Computed values

Formula	Space group	System	Theory	Remark	Result	lab value
RaPbF6	R-3	-	r2SCAN	-	highest vibration at Γ, without the longitudinal shift 511 cm⁻¹; frequency of the strongest Raman line 511 cm⁻¹; scattering efficiency of the strongest Raman line above 50 cm⁻¹ 222.9 10⁻⁹ per cm and steradian; scattering efficiency of all the Raman lines above 50 cm⁻¹, longitudinal ones aside 349.8 10⁻⁹ per cm and steradian; share of the strongest Raman line in the area of all above 50 cm⁻¹, longitudinal ones aside 64 %	-
rhombohedral YInTe2	R-3m, rhombohedral	-	r2SCAN+rVV10	-	density 5.73 g/cm³; energy above competing phases 19 meV/atom; cohesive energy 4.14 eV/atom; states at Fermi level 0.02 per eV per atom	-
LiMg2Ag	P4/mmm	-	r2SCAN	-	density 3.60 g/cm³; energy above competing phases 47 meV/atom; cohesive energy 2.11 eV/atom; states at Fermi level 0.31 per eV per atom	-
tetragonal Zr4NiSi	P4/mcc, tetragonal	-	r2SCAN	-	density 6.59 g/cm³; energy above competing phases 43 meV/atom; cohesive energy 5.87 eV/atom; states at Fermi level 0.76 per eV per atom	-
tetragonal CsSnIBr2	P4/mbm, tetragonal	-	r2SCAN+rVV10	-	volume 40 Å³/atom	-
Sr3Sb2O2Te4	C2/m	-	HSE06	-	computed band gap 1.7 eV	-
tetragonal Hf2SiAsTe2	P-4m2, tetragonal	-	PBEsol	-	resistivity at 300 K of a square wire 8 nm wide 27.0 μΩ cm	-
galenobismutite (PbBi2S4)	-	temperature: 300	Boltzmann equation in PET-MAD, on a structure that the potential relaxed and DFT didn't	-	mean width of the phonons, as a share of their frequency, at 300 K by the Boltzmann equation in a learned potential 12.7 %	-
Cu2Se	P43212	-	r2SCAN+rVV10	-	volume 16 Å³/atom	Cu2Se (F-43m): volume = 16.60 Å³/atom (diffraction)
tetragonal CsYO2	I-42d, tetragonal	-	r2SCAN	-	formation energy -2.8 eV/atom	-
cubic NaLi2Bi	Fm-3m, cubic	-	r2SCAN+rVV10	-	net magnetic moment 0.0 μB/atom	-
tetragonal Y2Pb2Sn	P4/mmm, tetragonal	-	r2SCAN	-	volume 29 Å³/atom	-
Pd3P2S8	P-3m1	-	r2SCAN	-	electronic permittivity 6.01; lowest optical vibration 75 cm⁻¹; highest vibration at Γ, with the longitudinal shift 750 cm⁻¹; largest principal refractive index 2.46; mean Born charge of Pd 0.15 e	-
rhombohedral niobium diboride	R-3m, rhombohedral	-	r2SCAN	-	volume 10 Å³/atom	-
orthorhombic KBr2Cl	Pnma, orthorhombic	-	HSE06	-	computed least direct gap 3.46 eV	-
triclinic Tl4TiS4	P-1, triclinic	-	HSE06	-	computed least direct gap 2.82 eV; computed band gap with spin-orbit coupling 2.56 eV	-
Cu3Au-type Mg3In	-	-	r2SCAN, for the best-conducting or the mean polarisation	-	energy of the lowest plasmon for the best-conducting or the mean polarisation 11.53 eV	-
orthorhombic Li2MnBr4	Cmmm, orthorhombic	-	r2SCAN+U+rVV10	-	density 3.97 g/cm³; energy above competing phases 0 meV/atom	-
tetragonal CaTc2P2	I4/mmm, tetragonal	-	PBEsol	-	phonon-limited resistivity at 300 K along the best direction 14.49 μΩ cm; ratio of the highest to the lowest resistivity by direction 5.07; resistivity at 300 K of a square wire 8 nm wide 23.1 μΩ cm	-
Li2GeWO6	P312	-	r2SCAN	-	formation energy -2.1 eV/atom	-
trigonal BaMg2CoH8	P-3m1, trigonal	-	r2SCAN+rVV10	-	width of the clear window above the lowest plasmon 0.00 eV; width of the hyperbolic range of photon energy 0.06 eV; chroma C* 17; lightness L* 30; redness a* 17; yellowness b* -4	-
tetragonal GaTh2N2	P4/nmm, tetragonal	-	r2SCAN+rVV10, from the optical spectrum	-	plasma energy of the free electrons 4.79 eV	-
orthorhombic CsLiHfTe3	Cmcm, orthorhombic	-	HSE06	-	computed least direct gap 1.00 eV	-
Na3Y2SbO4	P-3m1	-	r2SCAN	-	net magnetic moment 0.0 μB/atom	-
Tl2HgGeSe4	I-42m	-	derived from perturbation theory for the dielectric response (r2SCAN)	-	largest principal refractive index 3.16; mean Born charge of Tl 2.33 e	-
rhombohedral Sr2H2(BH4)Br	R3m, rhombohedral	-	HSE06	-	computed band gap 4.2 eV	-
tetragonal BaTb2MgO5	I4/mcm, tetragonal	-	r2SCAN	4f moments left out	net magnetic moment 0.0 μB/atom	-
orthorhombic LuRhIr2B2	Cmmm, orthorhombic	-	r2SCAN+rVV10	-	volume 13 Å³/atom	-
orthorhombic Ca2OsH7	Imm2, orthorhombic	-	the learned potential PET-MAD, at its own relaxed structure and not DFT's	-	volume in a learned potential, at its own relaxed structure 10.27 Å³ per atom; formation energy in a learned potential, at its own relaxed structures -0.530 eV per atom; energy above rivals in a learned potential, at its own relaxed structures 109 meV per atom	-
Ba3Sc2WO9	P-3m1	gap: G0W0	the Bethe-Salpeter equation (on r2SCAN's bands, from G0W0's gap)	-	computed photon energy of the first bright exciton (counted from G0W0's gap) 4.29 eV	-
PdSeS	Pca21	-	r2SCAN	-	volume 22 Å³/atom	-
monoclinic sodium antimony disulfide	C2/c, monoclinic	temperature: 300, bands: hse06, carriers: holes, doping: 19	strained cells' levels (r2SCAN, without spin-orbit coupling)	-	holes' deformation potential 1.9 eV	-